Calculated properties

Within PBEsol, InAu2Mg3 [P4/mmm, No. 123] is found to have a ΔEf of -0.4 eV per atom. Au3FeCr2Hf3Si6 [F222, No. 22] was studied in r²SCAN, where its ΔEf equals -0.2 eV per atom. Within r²SCAN, chalcopyrite InCuS2 [I-42d, No. 122] is found to have a ΔEf of -0.7 eV per atom. Experimentally, InCuS2 (I-42d) has a formation enthalpy of -221.7 kJ/mol. Mo3N2 [R-3m, No. 166] was studied in HSE06 (remark: doubtful: it includes the strain energy of another functional's geometry), where its ΔEf equals -0.3 eV per atom. Nb2Pd [I4/mcm] was studied in PET-MAD-S 1.6 (machine-learned potential), where its ΔEf equals -0.1 eV per atom. CuBaAs [P213, No. 198] was studied in LDA (remark: doubtful: it includes the strain energy of another functional's geometry), where its ΔEf equals -0.7 eV per atom. Within MACE-MPA-0 (machine-learned potential), rocksalt CeSb is found to have a ΔEf of -1.0 eV per atom. Experiment gives it a formation enthalpy of -252 kJ/mol (calorimetry). L12 Cu3Pd [Pm-3m, No. 221] was studied in r2SCAN+SOC (remark: doubtful: it includes the strain energy of another functional's geometry), where its ΔEf equals -0.1 eV per atom. Within GAM, a freestanding sheet of Sn2ZrHf2S10 [Cm, No. 8] (1L) (remark: doubtful: it includes the strain energy of another functional's geometry) is found to have a ΔEf of -0.7 eV per atom. Zn4Pd4Ba3 [I-43m, No. 217] was studied in HSE06 (remark: doubtful: it includes the strain energy of another functional's geometry), where its ΔEf equals -0.6 eV per atom. Sr2Pd4BiSb [C2/c] was studied in PET-OMat-S (machine-learned potential), where its ΔEf equals -0.7 eV per atom. Within r²SCAN, PbNiTh [F-43m, No. 216] is found to have a ΔEf of -0.6 eV per atom. Pb6STe5 [P-3m1, No. 164] was studied in vdW-DF-cx (remark: doubtful: it includes the strain energy of another functional's geometry), where its ΔEf equals -0.4 eV per atom. Within rev-vdW-DF2, NbSn2TeS3Se2 [Cm] (remark: doubtful: it includes the strain energy of another functional's geometry) is found to have a ΔEf of -0.5 eV per atom. PdCo2FeB4 [P-1, No. 2] was studied in PET-OMat-S (machine-learned potential), where its ΔEf equals -0.2 eV per atom. Within r²SCAN, Pt8Mn [I4/mmm, No. 139] (remark: doubtful: it includes the strain energy of another functional's geometry) is found to have a ΔEf of -0.2 eV per atom. Within r²SCAN, TiY5N6 [C2/m, No. 12] is found to have a ΔEf of -1.9 eV per atom. Mn7Zr6 [R-3m, No. 166] was studied in MACE-MPA-0 (machine-learned potential), where its ΔEf equals -0.1 eV per atom. MoMgCa2O6 [Fm-3m, No. 225] was studied in r²SCAN, where its ΔEf equals -2.8 eV per atom. MgZr3 [Pmmn] was studied in r²SCAN, where its ΔEf equals 0.0 eV per atom. Within HSE06, Ta2Ge [I4/mcm, No. 140] (remark: doubtful: it includes the strain energy of another functional's geometry) is found to have a ΔEf of -0.4 eV per atom. Ni4Hf3Ge2Si2 [Immm, No. 71] was studied in vdW-DF-C09 (remark: doubtful: it includes the strain energy of another functional's geometry), where its ΔEf equals -0.8 eV per atom. Within MS-B86bl, In2AsSb [I-42d, No. 122] (remark: doubtful: it includes the strain energy of another functional's geometry) is found to have a ΔEf of -0.2 eV per atom. Sc4TeSe3Cl4 [Fmm2, No. 42] was studied in LDA (remark: doubtful: it includes the strain energy of another functional's geometry), where its ΔEf equals -2.1 eV per atom. Within PBEsol, LiKRbAs [P21/m, No. 11] is found to have a ΔEf of -0.4 eV per atom. Within LDA, FeCrSi [F-43m, No. 216] (remark: doubtful: it includes the strain energy of another functional's geometry) is found to have a ΔEf of -0.3 eV per atom. BaCu2Si [P63/mmc] was studied in r2SCAN+SOC, where its ΔEf equals -0.3 eV per atom. Ir3Zn2 [R-3m] was studied in PET-OMAD-S (machine-learned potential), where its ΔEf equals -0.1 eV per atom. NiPt2Ti3 [P21/m, No. 11] was studied in r²SCAN (remark: doubtful: it relaxed to a cell whose proportions differ from the given one's by over 8%), where its ΔEf equals -0.8 eV per atom. Within PBEsol, WRu2Zn [Fm-3m] is found to have a ΔEf of -0.1 eV per atom. Mg4As7P [P1, No. 1] was studied in MACE-MPA-0 (machine-learned potential), where its ΔEf equals -0.3 eV per atom. Within r2SCAN+SOC, Sn2Ag2La [I4/mmm, No. 139] is found to have a ΔEf of -0.5 eV per atom.